First-principles data

Task: estimate the optB86b-vdW result for InAl4PSb4 [I-4].
Answer: cell volume per atom 29 Å3/atom

Q: What does HSE give for K₃GeSe₃ [C2/m, #12]?
A: The computed bandgap energy is 2.9 eV.

Task: estimate the DFT-LDA result for Sc₂GaP [Cmcm, #63].
Answer: DOS within ~0.2 eV of EF 0.549 states/eV per atom

Q: What does GW (G0W0@HSE06) give for AlGaS₂Te [Cc, #9]?
A: The computed bandgap energy is 3.8 eV.

Q: What does GGA-PBEsol give for barium monosilicide [Cmcm, #63]?
A: The formation energy from the elements is -0.5 eV per atom.
When it is measured, the formation enthalpy is -100 kJ/mol (give or take 0.03, by Knudsen effusion).

Task: estimate the GGA-PBEsol result for MgZnO₂ [P6̄m2, #187] (at 8 gigapascals).
Answer: cell volume per atom 11 Å3/atom

Q: What does r2SCAN-L give for Ca₂Bi₃ [Immm, #71] (remark: doubtful: it includes the strain energy of another functional's geometry)?
A: The formation energy from the elements is -0.6 eV per atom.

Q: What does DFT-LDA give for K2MgZnF6 [Fm-3m]?
A: The formation energy from the elements is -3.1 eV per atom.

Task: estimate the r²SCAN result for Hf₃WO₈ [Immm, #71].
Answer: formation energy from the elements -3.2 eV per atom

Task: estimate the DD-RSH-CAM result for BeTe [F-43m].
Answer: computed bandgap energy 2.9 eV
In the lab, it shows a band gap of 2.8 eV (indirect).

Task: estimate the AM05 result for SrNbO₃ [R3̄c, #167] (remark: doubtful: it includes the strain energy of another functional's geometry).
Answer: formation energy from the elements -2.8 eV per atom

Q: What does HSE give for MgCd2ZnSe4 [R3m]?
A: The computed minimum direct energy gap is 1.856 eV.

Q: What does vdW-DF2 give for ScSb3SeTe5 [R3m]?
A: The harmonic average of the effective mass of holes over crystal directions is 0.446 mₑ.

Q: What does HSE give for LiGeP [R3m, #160]?
A: The effective mass of electrons is 0.28 mₑ.

Task: estimate the HSE result for CdGaSbSe [R3m, #160].
Answer: lattice parameter along the a axis 4.336 Å, cell length c 21.35 Å, D_calc 5.485 g cm⁻³, average nearest-neighbor distance 2.570 Å and mean nearest-neighbour (NN) distance of selenium for a coordination number of 4 2.637 Å

Q: What does r2SCAN+D3(BJ) give for GaS [R-3m] (remark: without LO-TO splitting)?
A: The top zone-centre optical mode is 371 cm-1.
As measured, GaS (3R rhombohedral R-3m) has a highest zone-centre phonon of 362 cm⁻¹ (film, Raman).

Q: What does GFN1-xTB (tight binding) give for In₄AlGaN₆ [Pm, #6] (uniaxial ε_[100] = +2%, ε⊥ = 0) (remark: without LO-TO splitting)?
A: The top zone-centre optical mode is 471 cm-1.

Task: estimate the r²SCAN result for Pb₂GeSSe₂ [Imm2, #44] (keeping the Pb₂SnSSe₂ lattice) (remark: without LO-TO splitting).
Answer: top zone-centre optical mode 192 cm-1

Task: estimate the GGA-PBEsol result for Hf₂MoPd [Fm3̄m, #225].
Answer: ρ(300 K) 10 μΩ·cm

Q: What does r²SCAN give for Zr2PdAg3In2 [P-4m2]?
A: The D_calc is 9.261 g cm⁻³, the average nearest-neighbor distance is 2.888 Å, the lattice parameter along the a axis is 4.756 Å, the cell length c is 6.676 Å and the average Ag-site bond length (8 nearest neighbors) is 2.913 Å.

Task: estimate the r²SCAN result for fluorite-type nickel disilicide.
Answer: lattice parameter along the a axis 5.388 Å, D_calc 4.878 g cm⁻³, average nearest-neighbor distance 2.333 Å and mean nearest-neighbour (NN) distance of nickel for a coordination number of 8 2.333 Å
As measured, it has a = 5.406 Å (cubic) and a density of 4.83 g/cm³ (cubic, 298 K).

Task: estimate the GGA-PBEsol result for K₂AgYI₆ [R3, #146].
Answer: elastic stiffness constant C13 15.89 GPa, elastic stiffness constant C33 22.22 GPa, elastic stiffness constant C44 4.87 GPa, Poisson's ratio from the Hill-averaged bulk and shear moduli 0.399, longitudinal wave speed cL in a polycrystal 2.449 km s⁻¹ and shear sound speed (polycrystalline) 1.003 km s⁻¹

Q: What does TASK give for PoGa₂S₄ [I4/m, #87]?
A: The computed bandgap energy is 2.6 eV.

Q: What does r²SCAN give for ScAsS₂ [P1, #1]?
A: The cell volume per atom is 24 Å3/atom.